Calculated properties

ordered Hf₀.₂₅Zr₀.₇₅S₂ (R3̄m); r2SCAN+D3(BJ); average volume per atom 23.1 Å^3/atom
Zr₄NiZn₃ (P4/mmm), (110)-oriented surface, film 9.2 angstroms in thickness; PBEsol; electronic DOS in a window of about ±0.2 eV centered on the Fermi energy 1.092 states/eV per atom
Cs₂Rb₂K₄PdPt₃Te₈ (P1); r2SCAN (remark: doubtful); electron effective mass m* 0.54 m0
Na2SrSnCl6 (R3), Zn substituting for Na (site 1 of 2), 1 in 8; PBEsol+SOC; net spin magnetic moment per cell 0.999 Bohr magnetons; largest single-site spin moment (m_max) 0.384 Bohr magnetons; magnitude of the largest atomic orbital magnetic moment 0.000 Bohr magnetons
Mo₄Rh₅Zn (P4/mmm), (110)-oriented surface, film 7.7 angstroms in thickness; WC; electronic DOS in a window of about ±0.2 eV centered on the Fermi energy 1.038 states/eV per atom
Ti₃In₂Se₆ (C2/m), (010)-oriented surface, film 5.3 angstroms in thickness; r2SCAN (remark: doubtful: the gap is so narrow that the bands may be crossed or inverted); calculated Eg^dir 0.142 eV
LiHf2N3 (C2/m); HSE06; calculated electronic band gap 2.91 eV
HfZrSe2Te2 (Cm); r2SCAN+D3(BJ); average volume per atom 28.1 Å^3/atom
Ga₄NP₂Sb (P3m1); r2SCAN+D3(BJ)-ATM; electronic DOS in a window of about ±0.2 eV centered on the Fermi energy 0.092 states/eV per atom
Ni3In (I4/mmm), (100) surface, 5.7 Å film; vdW-DF-C09 (remark: doubtful: the average over energy may be far from the value at the Fermi level itself, and can even change the other way); electronic DOS in a window of about ±0.2 eV centered on the Fermi energy 1.557 states/eV per atom
ordered Zr₂GaSe₁.₅S₂.₅ (Cm); MS1 (remark: doubtful: it includes the strain energy of another functional's geometry); formation enthalpy -1.24 eV/atom
BaLaTe₂ (R3m), point defect Ca_Ba, substitution level 1/7; r2SCAN; electronic DOS in a window of about ±0.4 eV centered on the Fermi energy 0.520 states/eV per atom
ordered In₀.₅Al₀.₅P₀.₅Sb₀.₅ (Pmm2), neutral point defect Sb_P (site 2 of 3), cell size N_atoms = 24; r2SCAN+rVV10; calculated largest gap near EF 0.775 eV; calculated gap between the highest occupied and lowest unoccupied levels 0.775 eV
Ag₄TeO₄S (P2₁3), point defect Cu_Ag (3-fold site), substitution level 1/16; r2SCAN; unit cell dimension a 8.691 Å; average nearest-neighbor distance at the 3-coordinate dopant site 2.107 Å; change in cell volume per atom -1.685 %
AgAlSeS (I2₁2₁2₁); r2SCAN (remark: doubtful: the cell is unstable against strain in DFT); incompressibility 64 GPa
NbMo₃Se₇Te (P1), point defect W_Mo (next to 5 Se and 1 Te), substitution level 1/6; r2SCAN+D3(BJ); unit cell dimension a 3.375 Å; cell length b 5.841 Å; lattice parameter c 13.46 Å; average nearest-neighbor distance at the 6-coordinate dopant site 2.563 Å; change in cell volume per atom 0.039 %
TaW₈ (I4/mmm), neutral point defect Vac_W (next to 2 Ta and 6 W), cell size N_atoms = 27; r2SCAN+D3(BJ)-ATM (remark: doubtful); electronic DOS in a window of about ±0.4 eV centered on the Fermi energy 0.510 states/eV per atom
Ru₂PtNiAl₄ (P4/mmm); PBEsol; elastic constant C33 360.3 GPa; elastic constant C44 109.7 GPa; Poisson's ratio (Voigt–Reuss–Hill average) 0.281; aggregate compressional wave velocity VP 6.182 km/s; transverse sound velocity vt of the polycrystalline aggregate 3.414 km/s; Debye temperature ΘD from the average sound velocity 480.9 K
Sn2Si5C (Pm); r2SCAN+SOC; electronic DOS in a window of about ±0.4 eV centered on the Fermi energy 0.197 states/eV per atom
CsCl-type CoSi (Pm-3m); PBEsol+DMFT; maximum dynamically screened moment of a d shell in the paramagnetic state 0.254 Bohr magnetons; largest instantaneous d-electron local moment 1.314 Bohr magnetons
Ca₂SF₂ (P3̄m1), (112̄0)-oriented surface, film 9.7 angstroms in thickness; PET-MAD-S 1.6 (machine-learned potential); surface energy per unit area 0.82 J/m2
RbNaPb2As2 (P3m1), (11-20) surface, 4.3 Å film; AM05 (remark: doubtful: it includes the strain energy of another functional's geometry); surface energy per unit area 0.32 J/m2
SrIn₅ (P6/mmm), (101̄0)-oriented surface, film 9.0 angstroms in thickness; PBEsol; surface energy per unit area 0.66 J/m2
Mn₅Al (Cmmm), neutral point defect Vac_Mn (site 1 of 3), cell size N_atoms = 36; PBEsol; average outward movement of the atoms coordinating the defect site -0.014 Å; greatest distance moved by any host atom 0.044 Å
Zr5VRu4 (P4/mmm); HSE06 (remark: not the ground state; doubtful); electronic DOS in a window of about ±0.2 eV centered on the Fermi energy 0.474 states/eV per atom
spinel Sc₂MgS₄; PBEsol; average volume per atom 21.1 Å^3/atom [lab value: volume 21.43 Å³/atom (diffraction)]
V₄SiSb₂ (C2/c), point defect Ge_Si, substitution level 1/4; HSE06; electronic DOS in a window of about ±0.4 eV centered on the Fermi energy 0.561 states/eV per atom
Ba2LaZrO6 (C2/m), neutral Ba vacancy, 30-atom cell, from the pure elements; r2SCAN (remark: doubtful: a reported test of magnetic order or of stability may not show what is said of it); defect formation energy 7.49 eV
Lu₄SO₇ (Cm); HSE06 (remark: doubtful); hole effective mass (harmonic mean over directions) 2.771 m0
MgCd₂Se₃ (Cm), point defect S_Se (site 2 of 6), substitution level 1/12; MACE-MPA-0 (machine-learned potential); ΔE_sub -0.05 eV
SrNi4Ga2 (I4/mcm), (101) surface, 7.9 Å film; r2SCAN; electronic DOS in a window of about ±0.2 eV centered on the Fermi energy 0.751 states/eV per atom
Ta₃W₄Mo₂ (P3̄m1), (101̄0)-oriented surface, film 7.8 angstroms in thickness; r2SCAN; surface energy per unit area 3.45 J/m2